Calculated properties

crystal	symmetry	system	theory	remark	result	measured
α-krypton difluoride	-	at p = 1.5 GPa	HSE06+D3	-	a-axis length 4.062 angstrom; lattice parameter c 6.469 angstrom; crystallographic density D_x 3.790 g/cm3; average nearest-neighbor distance 1.875 angstrom; minimum distance from Kr to its nearest neighbors 1.875 angstrom; longest Kr bond length in the first coordination shell 1.875 angstrom	KrF2 (I4/mmm) at ambient pressure: a = 4.179, c = 6.489 Å (single crystal, 148 K, single-crystal X-ray diffraction); KrF2 (tetragonal) at ambient pressure: density = 3.24 g/cm³ (298 K)
CrRhPtPd	P4mm	-	HSE06	-	magnetic moment per atom 0.0 μB/atom	-
KAlSe2	I4/mcm	ε_biax = +2.4% in the (001) plane, all other strains zero	r²SCAN	doubtful	directionally averaged hole effective mass (harmonic mean) 1.304 m_0	-
Co2CuNi2Al5	Amm2	-	PET-OMat-S (machine-learned potential)	-	Hill-averaged shear modulus G_H 76.94 GPa; Young's modulus E in the Hill approximation 198.0 GPa; ν (Hill average) 0.286; longitudinal sound speed in the polycrystalline material 6.566 km s⁻¹; v_t (polycrystal) 3.592 km s⁻¹; Debye temperature (elastic) 519.7 K	-
Pt2VTeSe5	Cm	-	PBEsol	-	magnetic moment per atom 0.1 μB/atom	-
SnReS4	P2/m	-	optB88-vdW	-	volume per atom 21 Å³ per atom	-
C4H8N2O2Se	P-1	uniaxial strain ∥ [010]: -3%	r2SCAN+D3(BJ)	doubtful	directionally averaged hole effective mass (harmonic mean) 3.522 m_0	-
Mg4Pd3Cu	Cmcm	-	LDA	doubtful: it includes the strain energy of another functional's geometry	energy per atom referenced to the I4/mmm atomic arrangement 0.263 meV/atom	-